DFT results

Ti3In in I4/mmm; PBEsol; phonon-limited resistivity at 300 K 39.2 μΩ cm
HfTiCN in P2/m; r²SCAN; phonon-limited resistivity at 300 K 18.9 μΩ cm
CaCuSi2 in P63/mmc; r²SCAN; phonon-limited resistivity at 300 K 21.9 μΩ cm
La3Te2S in P-3m1, at 6 GPa; PBEsol; phonon-limited resistivity at 300 K 27.8 μΩ cm
SrYAu2Ga2 in P-3m1; PBEsol; phonon-limited resistivity at 300 K 26.8 μΩ cm
titanium aluminium carbide 312 MAX phase; PBEsol; phonon-limited resistivity at 300 K 16.2 μΩ cm; vs experimental value: resistivity 39 μΩ cm (295 K)
TaNb2Au3 in P4/mmm, lattice fixed to that of TaNb2Rh3; r²SCAN; phonon-limited resistivity at 300 K 10.1 μΩ cm
BaCaMg in P4/nmm; r²SCAN; phonon-limited resistivity at 300 K 42.2 μΩ cm
NbAl5 in Cm; r²SCAN; phonon-limited resistivity at 300 K 13.5 μΩ cm
Ni3InSn2 in P6/mmm; PBEsol; phonon-limited resistivity at 300 K 8.3 μΩ cm
SrRhGe3 in I4mm; PBEsol; phonon-limited resistivity at 300 K 25.5 μΩ cm
lanthanum trialuminide (LaAl3) in Pm-3m; PBEsol; phonon-limited resistivity at 300 K 15.8 μΩ cm